First-principles data

Formula & Space group & System & Theory & Result & observed \\
\hline
hexagonal ordered WSe$_{0.5}$S$_{1.5}$ & #187 & - & HSE06 & calculated lowest direct bandgap 1.42 eV & - \\
tetragonal Ni$_2$YSi$_2$ & #139 & - & r²SCAN & crystallographic density D$_x$ 5.89 g/cc; energy above the lowest-energy combination of other phases -69 meV/atom; cohesion energy 5.43 eV atom⁻¹; N(E$_F$) 0.58 per eV per atom & - \\
trigonal Al$_4$Sc$_2$O$_9$ & #165 & - & DD-r2SCANH & calculated band-gap energy 8.05 eV & - \\
orthorhombic PO$_2$ & #31 & - & r2SCAN+rVV10 & magnetic moment per atom 0.00 μB per atom & - \\
rhombohedral La$_2$GeI$_2$ & #166 & - & r2SCAN+D4 & crystallographic density D$_x$ 5.26 g/cc; energy above the lowest-energy combination of other phases -20 meV/atom & - \\
cubic BeOs$_2$Ta & #225 & - & GGA-PBE & crystallographic density D$_x$ 16.75 g/cc; cohesion energy 7.36 eV atom⁻¹; N(E$_F$) 0.71 per eV per atom & - \\
Ta4Zn11 & I4/mmm & no spin & r²SCAN & enthalpy of formation 0.05 eV atom⁻¹ & - \\
Mn2Au & P6222 & - & GGA-PBE & max. atomic moment 3.52 μB; μ$_{0M}$ 0.00 T; abs(P(E$_F$)) 0.0 %; magnetic energy difference ΔE = E$_{other}$ − E$_{FM}$ (lowest-energy other order) -315 meV per magnetic atom & Mn2Au (I4/mmm): ordered moment 4.56 μB (single crystal, for Mn, 295 K, single-crystal neutron diffraction) \\